RbCeS2 (R-3m) (+2.4% uniaxial strain along [1-100]) was studied in PBEsol+SOC, where its largest local magnetic moment (spin contribution) equals 0.875 μ_B and its largest magnitude of the atomic orbital moment μ_L equals 0.703 μ_B.

SiGe3N4O2 (P1) was studied in r²SCAN, where its volume equals 12.7 A^3/atom.

RbBiTe2 (R-3m) was studied in PET-OMAD-S (machine-learned potential), where its lowest ω_opt(Γ) (< 0 if imaginary) equals 56.68 cm⁻¹.

calcium pyroarsenate (C2/m) (on the lattice of Ca2Ta2O7) was studied in GGA-PBEsol, where its lowest ω_opt(Γ) (< 0 if imaginary) equals -91.84 cm⁻¹, its average high-frequency dielectric constant equals 3.087 and its directionally averaged long-wavelength refractive index equals 1.757.

Ti6Ni4InGa (I4/mmm) was studied in HISS, where its calculated VBM–CBM gap equals 0.00 eV.

bismuth arsenate (Pbcn) was studied in GGA-PBEsol, where its lowest ω_opt(Γ) (< 0 if imaginary) equals 46.02 cm⁻¹, its average high-frequency dielectric constant equals 5.381 and its directionally averaged long-wavelength refractive index equals 2.320. As measured, BiAsO4 (tetrarooseveltite, scheelite type, I41/a) has a refractive index of 2.2 (at 589 nm, mean index).

W8Al3C (P422) was studied in BEEF-vdW, where its calculated VBM–CBM gap equals 0.00 eV.

Within GGA-PBEsol, LiIn2SbTe2 (I-4m2) (-0.75% biaxial strain in the (110) plane) is found to have an E_strain of 0.433 meV per atom and an average of the two in-plane principal stresses (tension taken as positive) of -0.283 GPa.

Within rVV10, stibnite antimony trisulfide is found to have a formation enthalpy of -0.40 eV atom⁻¹. Measurements on it find a formation enthalpy of -129.7 kJ/mol (powder, 298 K, direct synthesis calorimetry).

Within DSH, Na2AgAsSe4 (I-4) is found to have a calculated VBM–CBM gap of 2.13 eV.

Zr2W2C3 (Imm2) was studied in PET-OMat-S (machine-learned potential), where its formation enthalpy equals -0.39 eV atom⁻¹.

Within HSE, MoCo3 (Pm-3m) (remark: doubtful) is found to have a density of states within about 0.2 eV of the Fermi energy of 0.259 states/eV per atom, a spin polarisation in the vicinity of the Fermi level of 60.32 % and a largest local magnetic moment (spin contribution) of 0.780 μ_B.

Within GGA-PBEsol, In6GaAs3Sb4 (Cm) (at 2 GPa) (remark: without LO-TO splitting) is found to have a highest Γ-point phonon frequency of 242 cm⁻¹.

Within GFN1-xTB (tight binding), B5N2P2As (I-4m2) (-3% uniaxial strain along [001], other dimensions held) is found to have an E_strain of 11.18 meV per atom and a longitudinal stress in uniaxial tension (+) or compression (−) of -12.40 GPa.

ZnSiSe3 (R-3) was studied in rev-vdW-DF2, where its CBM effective mass equals 0.08 mₑ.

InGaN2 (I-42d) (+1% biaxial strain in the (001) plane) was studied in CHGNet 0.3.0 (machine-learned potential), where its E_strain equals 0.750 meV per atom and its average of the two in-plane principal stresses (tension taken as positive) equals 0.869 GPa.